As measured, CuTi (P4/mmm) has a volume of 14.08 Å³/atom (diffraction). At the PBEsol level, CuTi in P-6m2 shows a volume of 13.8 Å³/atom.

According to PET-OMat-S (machine-learned potential), P2S3Sn3 in P-62m has a volume of 22.1 Å³/atom.